First-principles data

## CrB-type calcium monosilicide, -3% uniaxial strain along [010]
PBEsol results
atomic volume: 23 Å^3/atom
measured: unstrained CaSi (Cmcm): volume = 24.22 Å³/atom (diffraction)

## Cd$_3$B$_2$Ge$_3$C$_2$ (#187)
PBE results
atomic volume: 16 Å^3/atom

## InAlSb$_2$ (#156)
PBE+D3 results
atomic volume: 33 Å^3/atom

## 4H-carborundum, +0.75% biaxial strain in the (0001) plane
Vashishta (force field) results
atomic volume: 10 Å^3/atom
measured: unstrained SiC (R3m): volume = 10.33 Å³/atom (diffraction)

## CdZnO$_2$ (#156), -0.75% biaxial strain in the (0001) plane
PBEsol results
atomic volume: 14 Å^3/atom

## HfWCoSi2 (I-4m2)
PET-OMat-S (machine-learned potential) results
atomic volume: 15 Å^3/atom

## Sr$_3$ScNbO$_7$ (#107)
PBEsol results
atomic volume: 14 Å^3/atom

## CoAsO$_3$ (#161), +1% biaxial strain in the (0001) plane
MACE-MPA-0 (machine-learned potential) results
remark: doubtful: it relaxed to a cell whose proportions differ from the given one's by over 8%
atomic volume: 14 Å^3/atom